First-principles data

crystal; symmetry; functional; remark; computed VBM–CBM gap [eV]; observed
Te₄Zr₃; R3̄m, No. 166; rVV10; -; 0.00; -
Pt₃Rh; Cmmm, No. 65; r²SCAN; -; 0.00; -
SnSSe; P21/m; GW (G0W0 from r2SCAN); -; 1.65; SnSSe (alloy, P-3m1): band gap = 1.59 eV (nanostructure, diffuse reflectance)
Sn₂Te₆Zr; P3̄1m, No. 162; BEEF-vdW; doubtful: it relaxed to a cell whose proportions differ from the given one's by over 8%; 0.00; -